{"compound": "BaMgCu", "space_group": "No. 187", "method": "DFT (PBEsol)", "mean atomic volume [Å^3/atom]": 29.2}
{"compound": "paramontroseite VO2", "space_group": "Pnma", "method": "r2SCAN meta-GGA", "remark": "without LO-TO splitting", "highest-frequency Γ mode without LO–TO splitting [1/cm]": 611, "experiment": "VO2 (low-temperature phase, P21/c): highest zone-centre phonon 710 cm⁻¹ (infrared-active, E perpendicular to a_m, infrared spectroscopy)"}
{"compound": "Li3Ag", "space_group": "Cmmm", "method": "r2SCAN meta-GGA", "electronic density of states near the Fermi level (within about 0.2 eV) [states/eV per atom]": 0.370, "average Fermi velocity [10⁵ m/s]": 7.911, "isotropically averaged Drude plasma energy [eV]": 6.891, "orientation-averaged ρλ product [10⁻¹⁶ Ω m²]": 9.903}
{"compound": "PdGaAl", "space_group": "No. 216", "method": "r2SCAN meta-GGA", "heat of formation [eV per atom]": -0.55}
{"compound": "HgRh₂O₄", "space_group": "No. 227", "method": "PET-MAD-S 1.6 (machine-learned potential)", "remark": "without LO-TO splitting", "highest-frequency Γ mode without LO–TO splitting [1/cm]": 572}
{"compound": "CaTiNiAs₂", "space_group": "No. 119", "method": "optB86b-vdW", "mean atomic volume [Å^3/atom]": 18.7}
{"compound": "MnPtCu₂", "space_group": "No. 139", "method": "DFT (PBEsol)", "lowest Γ-point phonon frequency excluding acoustic modes (imaginary reported as negative) [1/cm]": 154.2}
{"compound": "Nb₃VGa₂C₂", "space_group": "No. 156", "method": "DFT (PBEsol)", "electronic density of states near the Fermi level (within about 0.2 eV) [states/eV per atom]": 0.473, "arithmetic mean of the Voigt and Reuss shear moduli [GPa]": 118.5, "Young's modulus (Voigt–Reuss–Hill average) [GPa]": 294.8, "elastic stiffness coefficient c11 [GPa]": 337.5, "elastic stiffness coefficient c12 [GPa]": 95.97, "elastic stiffness coefficient c13 [GPa]": 139.4}
{"compound": "FeB-type ZrGe", "method": "HSE06 hybrid DFT", "electronic density of states near the Fermi level (within about 0.2 eV) [states/eV per atom]": 0.171}
{"compound": "Si3Sb4", "space_group": "P63/m", "method": "PET-OMat-S (machine-learned potential)", "arithmetic mean of the Voigt and Reuss shear moduli [GPa]": 9.28, "Young's modulus (Voigt–Reuss–Hill average) [GPa]": 25.53, "elastic stiffness coefficient c11 [GPa]": 44.97, "elastic stiffness coefficient c12 [GPa]": 25.98, "elastic stiffness coefficient c13 [GPa]": 29.36, "elastic stiffness coefficient c33 [GPa]": 51.78}
{"compound": "LaPd₂Cd", "space_group": "No. 166", "method": "HSE06 hybrid DFT", "remark": "without LO-TO splitting", "highest-frequency Γ mode without LO–TO splitting [1/cm]": 167}
{"compound": "WTiSe₃Te", "space_group": "No. 156", "system": "biaxially strained by -1.5% in the (0001) plane", "method": "r2SCAN+D3(BJ)", "lowest Γ-point phonon frequency excluding acoustic modes (imaginary reported as negative) [1/cm]": 14.41}
{"compound": "Pb₃S₂Te", "space_group": "No. 164", "method": "DFT (PBEsol)", "mean atomic volume [Å^3/atom]": 28.1}
{"compound": "hcp Fe", "space_group": "P63/mmc", "system": "+1.5% biaxial strain in the (11-20) plane", "method": "DFT (PBEsol)", "mean atomic volume [Å^3/atom]": 10.0, "experiment": "unstrained Fe (Im-3m): volume 11.70 Å³/atom (8 K, diffraction)"}
{"compound": "Zr₄Pd₄Li₃Ag", "space_group": "No. 44", "method": "PET-OMat-S (machine-learned potential)", "B_0 [GPa]": 89}
{"compound": "GaBi", "space_group": "No. 225", "method": "PBEsol+D3(BJ)", "remark": "without LO-TO splitting", "highest-frequency Γ mode without LO–TO splitting [1/cm]": 129}